Q: What does non-SCC DFTB (tight binding) give for stishovite (SiO2) (space group P42/mnm) (-1.5% uniaxial strain along [100])?
A: The energy relative to the unstrained cell is 1.641 meV/atom and the uniaxial stress, positive in tension is -4.635 GPa.

Task: estimate the DFT-PBEsol result for Ce2HfO6 (space group Immm) (+1% uniaxial strain along [100]).
Answer: longest distance from O to its first shell of neighbours 2.821 Å and mean transverse strain -0.329 %

Task: estimate the DFT (LDA) result for TaNbO5 (space group No. 6) (remark: doubtful).
Answer: lattice constant b 3.807 Å, mean distance to the nearest neighbour 1.892 Å and shortest distance from O to its first shell of neighbours 1.837 Å

Task: estimate the DFT-PBE result for pre-perovskite PbTiO3 (space group I4/m) (+2% uniaxial strain along [110]).
Answer: lattice constant c 3.782 Å, density 6.501 g/cm³, mean distance to the nearest neighbour 1.932 Å, shortest distance from Pb to its first shell of neighbours 2.259 Å, longest distance from Pb to its first shell of neighbours 2.635 Å and mean transverse strain -0.293 %
Experiment gives unstrained PbTiO3 (P4mm) a density of 7.9 g/cm³ (single crystal). Experiment gives unstrained PbTiO3 (I4/m) a = 12.385, c = 3.82 Å (293 K, diffraction).

Q: What does DFT-PBEsol give for Sn8STe7 (space group No. 47)?
A: The volume is 29.9 Å³/atom.

Task: estimate the DFT-PBEsol result for Ni7Si4 (space group P-6m2).
Answer: lattice constant a 3.822 Å, lattice constant c 9.697 Å, density 7.084 g/cm³, mean distance to the nearest neighbour 2.289 Å, shortest distance from Si to its first shell of neighbours 2.206 Å and longest distance from Si to its first shell of neighbours 2.527 Å

Q: What does DFT-PBE give for a two-dimensional structure of Ge2PBr (-2.4% uniaxial strain along a shortest lattice vector) (remark: doubtful)?
A: The hole mass (harmonic mean over directions) is 0.557 m_e.

Task: estimate the PBE+D3(BJ) result for 24R-silicon carbide.
Answer: calculated smallest direct gap 2.824 eV
Experimentally, SiC (3C, F-43m) has a smallest direct gap of 6.0 eV (298 K).

Task: estimate the DFT-PBEsol result for ZrWO5 (space group No. 31) (+2.4% biaxial strain in the (010) plane).
Answer: volume 14.9 Å³/atom

Task: estimate the DFT-PBE result for Co2RuSi (space group No. 225) (on the lattice of Co2FeSi).
Answer: net moment 0.92 μB/atom

Task: estimate the PET-OMat-S (machine-learned potential) result for Ge2N2O (space group No. 36) (+0.5% biaxial strain in the (001) plane).
Answer: volume 14.4 Å³/atom
In experiments on unstrained Ge2N2O (Cmc21), the volume is 13.68 Å³/atom (diffraction).

Q: What does DFT-PBEsol give for Nb2AsP (space group No. 9)?
A: The energy of formation is -0.92 eV/atom.

Task: estimate the DFT-PBEsol result for TeMoO6 (space group No. 87).
Answer: energy of formation -1.42 eV/atom

Q: What does DFT-PBE give for Pd3Nb2S8 (space group No. 55) (on the lattice of Pd3Nb2Se8)?
A: The mean distance to the nearest neighbour is 2.382 Å and the mean distance from the S site to its first shell of neighbours is 2.468 Å.

Task: estimate the Stillinger-Weber (force field) result for HgCd7S6Te2 (space group No. 156) (-1% biaxial strain in the (0001) plane).
Answer: volume 26.5 Å³/atom

Task: estimate the PBE+D3(BJ) result for tetragonal bismuth oxychloride (space group No. 129) (at 4 GPa).
Answer: volume 17.6 Å³/atom
In the lab, BiOCl (P4/nmm) at ambient pressure shows a volume of 18.49 Å³/atom (293 K, diffraction).

Q: What does PET-OMAD-S+D3(BJ) (machine-learned potential) give for Al2PAs (space group No. 160)?
A: The elastic constant C44 is 33.71 GPa, the Poisson's ratio (Hill average) is 0.292, the Vickers hardness (empirical estimate) is 5.818 GPa, the longitudinal speed of sound in a polycrystal is 6.453 km/s, the transverse speed of sound in a polycrystal is 3.497 km/s and the elastic Debye temperature is 420.7 K.

Task: estimate the GW (G₀W₀@PBEsol) result for rock-salt sodium bromide (space group No. 225).
Answer: calculated smallest direct gap 6.652 eV
Experiment gives NaBr (Fm-3m) a band gap of 7.1 eV.

Task: estimate the r2SCAN+D3(BJ) result for GaAlP2 (space group P-4m2) (+1.6% uniaxial strain along [100]).
Answer: energy relative to the unstrained cell 2.209 meV/atom and uniaxial stress, positive in tension 2.206 GPa

Q: What does HSEsol give for W2SeTe3 (space group No. 156) (+2.4% biaxial strain in the (0001) plane)?
A: The calculated band gap is 0.73 eV.

Q: What does rev-vdW-DF2 give for WMoTe4 (space group No. 187)?
A: The volume is 25.4 Å³/atom.

Task: estimate the DFT-PBEsol result for NaMg4LaSb4 (space group P2/m) (on the lattice of NaMg4LaBi4).
Answer: hole mass (harmonic mean over directions) 0.234 m_e

Q: What does r2SCAN+rVV10 give for scandium aluminate (space group No. 155) (remark: doubtful)?
A: The hole mass (harmonic mean over directions) is 1.735 m_e.

Task: estimate the r2SCAN+D3(BJ) result for Hf2ZrS5Se (space group No. 156) (-1.5% biaxial strain in the (0001) plane).
Answer: strain normal to the (0001) plane 0.648 %